{"formula": "Cu4ZnCdAl2Te8", "sg": "Amm2", "xc": "SevenNet-0 (machine-learned potential)", "cell volume per atom [Å³ per atom]": 28.7}
{"formula": "KSeO4", "sg": "P-1", "case": "+2.25% uniaxial strain along [100], other dimensions held", "xc": "HSE06", "calculated E_g (direct) [eV]": 5.681, "E_strained − E_unstrained [meV atom⁻¹]": 0.381, "σ_uniaxial (tensile > 0) [GPa]": 0.625}
{"formula": "Gd-Rh-Ga compound GdRhGa", "sg": "P-62m", "xc": "MACE-MPA-0 (machine-learned potential)", "formation enthalpy [eV atom⁻¹]": -0.87}
{"formula": "tungsten telluride (W5Te8)", "sg": "C2/m", "case": "-0.75% [001] uniaxial strain", "xc": "r2SCAN", "cell volume per atom [Å³ per atom]": 24.0}
{"formula": "uranium cadmium oxide (UCdO4)", "sg": "Cmmm", "case": "+1.6% [001] uniaxial strain", "xc": "PET-MAD-S 1.6 (machine-learned potential)", "E_strained − E_unstrained [meV atom⁻¹]": 2.813, "σ_uniaxial (tensile > 0) [GPa]": 3.961}
{"formula": "barium strontium magnesium oxide (BaSr2Mg3O6)", "sg": "C2", "xc": "r2SCAN", "cell volume per atom [Å³ per atom]": 15.8}
{"formula": "AuCu2GeTe4", "sg": "Aem2", "xc": "HSE06", "remark": "doubtful: it includes the strain energy of another functional's geometry", "formation enthalpy [eV atom⁻¹]": -0.15}
{"formula": "OII-hafnium oxide", "case": "+1.5% isotropic strain within the (001) plane", "xc": "PBEsol", "harmonic mean of the directional hole effective masses [m_0]": 1.045, "E_strained − E_unstrained [meV atom⁻¹]": 5.690, "direction-averaged in-plane stress σ_ip (positive for tension) [GPa]": 6.366}
{"formula": "Co-Pt-Cu compound Co3PtCu3", "sg": "R3m", "xc": "EAM (force field)", "lowest ω_opt(Γ) (< 0 if imaginary) [cm⁻¹]": 40.44}
{"formula": "Eu-Mg-Au compound EuMg2Au2", "sg": "I4/mmm", "xc": "MACE-MPA-0 (machine-learned potential)", "G_Hill [GPa]": 17.01, "VRH-averaged elastic modulus E [GPa]": 45.92, "elastic tensor component C11 [GPa]": 60.51, "elastic tensor component C12 [GPa]": 47.79, "elastic tensor component C13 [GPa]": 41.39, "elastic tensor component C33 [GPa]": 78.03}
{"formula": "La-Co compound LaCo2", "sg": "Fd-3m", "case": "ferromagnetic", "xc": "PBEsol", "maximum local spin moment [μB]": 0.075}
{"formula": "Mg-Pt-Ga compound MgPtGa", "sg": "I4mm", "xc": "PBEsol", "density of states N(E) averaged over approximately E_F ± 0.2 eV [states/eV per atom]": 0.272, "average band velocity magnitude at E_F [10⁵ m/s]": 8.410, "G_Hill [GPa]": 38.69, "VRH-averaged elastic modulus E [GPa]": 104.2, "elastic tensor component C11 [GPa]": 144.4, "elastic tensor component C12 [GPa]": 131.7}
{"formula": "magnesium sulfide", "sg": "P63mc", "case": "initially P63mc", "xc": "r2SCAN-L", "formation enthalpy [eV atom⁻¹]": -1.60, "expt.": "MgS (Fm-3m): formation enthalpy -346 kJ/mol (298.15 K)"}
{"formula": "K8NaLi3Sb4", "sg": "Imm2", "xc": "TPSS", "remark": "doubtful: it includes the strain energy of another functional's geometry", "formation enthalpy [eV atom⁻¹]": -0.48}
{"formula": "tungsten chromium platinum nitride (WCr2PtN)", "sg": "P4/mmm", "xc": "PBEsol", "cell volume per atom [Å³ per atom]": 11.9}
{"formula": "Pb3Zn3SeTe5", "sg": "Cm", "xc": "N12", "harmonic mean of the directional hole effective masses [m_0]": 0.351}
{"formula": "Cs2CrClBr5", "sg": "I4mm", "xc": "HSE06", "total magnetic moment per atom [μ_B/atom]": 0.22}
{"formula": "thorium copper phosphide (ThCu2P2)", "sg": "P-3m1", "xc": "TM", "cell volume per atom [Å³ per atom]": 17.5, "expt.": "volume 18.18 Å³/atom (diffraction)"}
{"formula": "La-Y-Ni compound La2YNi9", "sg": "R-3m", "xc": "r2SCAN", "density of states N(E) averaged over approximately E_F ± 0.4 eV [states/eV per atom]": 0.926}
{"formula": "lithium lutetium rhodium antimonide (LiLuRhSb)", "sg": "F-43m", "case": "constrained to the LiScRhSb lattice", "xc": "PBEsol", "calculated E_gap [eV]": 0.92}
{"formula": "MoO3", "sg": "Cmcm", "case": "+0.8% biaxial strain in the (100) plane", "xc": "r2SCAN+rVV10", "cell volume per atom [Å³ per atom]": 12.4, "expt.": "unstrained MoO3 (Pnma): volume 12.69 Å³/atom (diffraction)"}
{"formula": "Nb-Co compound Nb5Co", "sg": "Cmmm", "xc": "r2SCAN", "calculated E_gap [eV]": 0.00}
{"formula": "Sc4GeSe3", "sg": "Cmmm", "xc": "LDA", "remark": "doubtful: it includes the strain energy of another functional's geometry", "formation enthalpy [eV atom⁻¹]": -1.59}
{"formula": "Sc-Au-Zn compound Sc2Au2Zn3", "sg": "C2/m", "case": "-1.2% isotropic strain within the (100) plane", "xc": "PET-OMAD-S (machine-learned potential)", "cell volume per atom [Å³ per atom]": 17.0}
{"formula": "cerium ruthenium bismuth oxide (CeRuBiO)", "sg": "P4/nmm", "xc": "r2SCAN", "remark": "doubtful: the cell isn't fully relaxed", "cell volume per atom [Å³ per atom]": 20.2}
{"formula": "Zr3Pt2S7Se3", "sg": "P3m1", "xc": "HSE06+D3", "calculated density [g/cc]": 5.649, "avg. NN distance r_NN [angstrom]": 2.516, "lattice constant a [angstrom]": 3.636, "lattice parameter c [angstrom]": 28.89, "⟨d⟩ from the Zr site to its 6 NNs [angstrom]": 2.586}
{"formula": "silver zirconium telluride (Ag4ZrTe4)", "sg": "I-42m", "xc": "r2SCAN", "harmonic mean of the directional hole effective masses [m_0]": 0.814}
{"formula": "tantalum niobium oxide (TaNbO5)", "sg": "Pm", "xc": "BLYP", "cell volume per atom [Å³ per atom]": 14.5}
{"formula": "lead cadmium tin sulfide (Pb2CdSnS4)", "sg": "R-3m", "xc": "evGW@r2SCAN", "calculated E_g (direct) [eV]": 0.751}
{"formula": "Co9ZnGa2", "sg": "P4/mmm", "case": "-3% biaxial strain in the (001) plane", "xc": "PBEsol", "strain along the (001) plane normal [%]": 4.645}
{"formula": "Mn2Zr2CSi2", "sg": "I4/mmm", "xc": "PBEsol", "total magnetic moment per atom [μ_B/atom]": 0.26}
{"formula": "Ti2Zr2S7Se", "sg": "P3m1", "xc": "rev-vdW-DF2", "reflectance R at λ = 589 nm [%]": 44.58, "index of refraction at 589 nm": 3.003, "extinction coefficient κ (λ = 589 nm)": 2.377, "index of refraction at 193 nm": 1.468, "extinction coefficient κ (λ = 193 nm)": 1.910}